DFT results

Zr2Ir [I4/mcm] by PBEsol -> E_f -0.7 eV atom⁻¹
fluorite-type purple plague, (001) in-plane biaxial strain of +2% by SevenNet-l3i5 (machine-learned potential) -> V/N 19 A^3/atom [lab value: unstrained AuAl2 (Fm-3m): volume = 18.00 Å³/atom (diffraction)]
B4P3N [Cm] by PET-OMAD-S (machine-learned potential) -> V/N 10 A^3/atom
Co2IrAl3 [P-3m1] by PBEsol -> density 8.964 g/cc, mean nearest-neighbor separation 2.465 Å, lattice parameter along the a axis 4.082 Å, lattice parameter c 5.021 Å, average distance d_avg from Co to the 8 nearest atoms 2.495 Å, average distance d_avg from Ir to the 8 nearest atoms 2.522 Å
LiBaAs [P-6m2], at a pressure of 1.5 GPa by r2SCAN -> V/N 26 A^3/atom
SrMg2N2 [P-3m1], (0001) in-plane biaxial strain of +0.8% by PBEsol -> longitudinal sound speed in the polycrystalline material 7.101 km/s, shear sound speed (polycrystalline) 4.375 km/s, ΘD (elastic) 590.9 K
PtAgCu2 [I-4m2] by MACE-MPA-0 (machine-learned potential) -> incompressibility 137 GPa
MgGeN2 [P3m1], +1.5% biaxial strain in the (0001) plane, other dimensions held by AM05 -> total energy per atom referenced to zero strain 5.123 meV atom⁻¹, mean biaxial stress (tension positive) 4.385 GPa
rock-salt SrSe [Fm-3m], +0.75% uniaxial strain along [001] by PBEsol -> incompressibility 44 GPa [lab value: unstrained SrSe (Fm-3m): bulk modulus = 45.2 GPa (powder)]
ordered Mg0.5Zn0.5O [P4/mmm], ε_biax = +2.4% in the (110) plane, all other strains zero by HSE06 -> computed E_gap 3.1 eV [lab value: Mg0.5Zn0.5O (alloy): band gap = 4.5 eV (film)]
niobium carbide [P63/mmc] by PBE (remark: doubtful) -> Fermi-surface average of vF 4.197 10⁵ m/s
ZnTe [F-43m], at 4.5 GPa by PET-OMAD-S (machine-learned potential) -> incompressibility 70 GPa [lab value: ZnTe (F-43m) at ambient pressure: bulk modulus = 51 GPa]
ZnO [F-43m] by PBE0 -> computed smallest valence-to-conduction band gap at the same k-point 3.084 eV [lab value: band gap = 3.27 eV (zinc blende)]
galena (PbS) [Fm-3m], -1.5% biaxial strain in the (111) plane by PET-MAD-S 1.6 (machine-learned potential) -> total energy per atom referenced to zero strain 2.678 meV atom⁻¹, mean biaxial stress (tension positive) -1.079 GPa
ordered Ge0.25Si0.75 [P3m1], uniaxial strain ε = -1% along [0001] by PBEsol -> V/N 20 A^3/atom
ordered Al0.75In0.25P [P-43m] by GFN1-xTB (tight binding) -> V/N 23 A^3/atom
NbWMo2 [Fm-3m] by PBEsol -> lattice parameter along the a axis 6.333 Å, density 12.26 g/cc, mean nearest-neighbor separation 2.742 Å
Ti2CuAl [P4/mmm] by PBEsol (remark: doubtful) -> Fermi-surface average of vF 2.447 10⁵ m/s
Nb2HfC [P63/mmc] by PBEsol (remark: without LO-TO splitting) -> highest-frequency Γ mode without LO–TO splitting 632 cm-1
pyrite FeS2 [Pa-3] by PBEsol -> V/N 13 A^3/atom [lab value: volume = 13.25 Å³/atom (diffraction)]
Ru3Ag [P4/mmm] by PBE -> min. optical phonon freq. at Γ (imag. as negative) 102.5 cm-1
ordered AlP0.5Sb0.5 [P-4m2], +1.5% strain along [001], no Poisson relaxation by LAK (remark: doubtful) -> CBM effective mass 0.29 m0
Zr2Ni [I4/mcm], +2.4% uniaxial strain along [100] by r2SCAN -> bulk resistivity at room temperature 87 uOhm cm
alpha-calcium fluoride, +1.5% strain along [001], no Poisson relaxation by HSE06@PBE -> computed smallest valence-to-conduction band gap at the same k-point 9.657 eV [lab value: unstrained CaF2 (Fm-3m): smallest direct gap = 12.1 eV (far-UV reflectance)]
PtCu3 [Pm-3m] by PBEsol -> lattice parameter along the a axis 3.668 Å, density 12.98 g/cc, mean nearest-neighbor separation 2.594 Å, minimum distance from Pt to its nearest neighbors 2.594 Å, longest Pt–X distance (X = first-shell neighbor) 2.594 Å [lab value: a = 3.682 Å (ordered Cu3Au type)]
defect chalcopyrite mercury thiogallate by LDA -> hole effective mass (harmonic mean over directions) 0.349 m0
WVN2 [P-6m2] by PBE -> min. optical phonon freq. at Γ (imag. as negative) 205.0 cm-1
Ti3Ta3Al2 [R32], fixed Ti3W3Al2 cell by PBEsol -> mean nearest-neighbor separation 2.564 Å, average of the 14 shortest interatomic distances from the Ta site 2.893 Å
Cu3AlIn2O6 [C2/m] by PBE (remark: doubtful) -> hole effective mass (harmonic mean over directions) 3.431 m0
ordered Ta0.25Nb0.75C [Pm-3m] by PBE -> V/N 11 A^3/atom
Cu3Au-type TaIr3 by vdW-DF2 -> density of states within about 0.2 eV of the Fermi energy 0.355 states/eV per atom, Fermi-surface average of vF 6.375 10⁵ m/s
palladium, ε_biax = -3% in the (001) plane, all other strains zero by PBE -> resistivity–mean free path product in the basal plane 3.988 10⁻¹⁶ Ω m², ρλ figure of merit for c-axis transport 4.014 10⁻¹⁶ Ω m², total energy per atom referenced to zero strain 33.96 meV atom⁻¹, mean biaxial stress (tension positive) -12.87 GPa